DFT results

Q: What does rVV10 give for C16H12N2O8PtS4 (space group P-1) (at 2 GPa)?
A: The mean electron effective mass is 1.23 m_e.

Task: estimate the PBEsol result for Ca3 Hf1 O9 Sc2 (space group P-3m1).
Answer: volume 13.5 Å³/atom

Q: What does BEEF-vdW give for Ni1 O6 Sr2 Te1 (space group Immm) (up-up-down spin configuration)?
A: The largest spin moment on one atom is 1.557 μB and the energy relative to the parallel start is -76.70 meV per Ni atom.

Q: What does PBEsol give for B19 MoRh (+1% isotropic strain within the (100) plane)?
A: The density of states within about 0.2 eV of the Fermi level is 0.816 states/eV per atom, the mean Fermi velocity is 4.874 10⁵ m/s, the energy relative to the unstrained cell is 4.747 meV/atom and the mean in-plane stress, positive in tension is 5.473 GPa.

Q: What does LDA give for Al3GaS4F4 (space group P3m1)?
A: The formation energy is -2.03 eV/atom.

Task: estimate the MS2 result for NiAs-type NbS.
Answer: volume 15.7 Å³/atom
Experiment gives it a volume of 15.42 Å³/atom (diffraction).

Task: estimate the PBEsol result for NbVB2 (space group Amm2).
Answer: volume 10.1 Å³/atom

Task: estimate the SevenNet-0 (machine-learned potential) result for Co1 Ni2 Ti1 (space group P4/mmm).
Answer: elastic constant C44 70.23 GPa, Poisson's ratio (Hill average) 0.362, longitudinal speed of sound in a polycrystal 5.711 km/s, transverse speed of sound in a polycrystal 2.659 km/s and elastic Debye temperature 392.7 K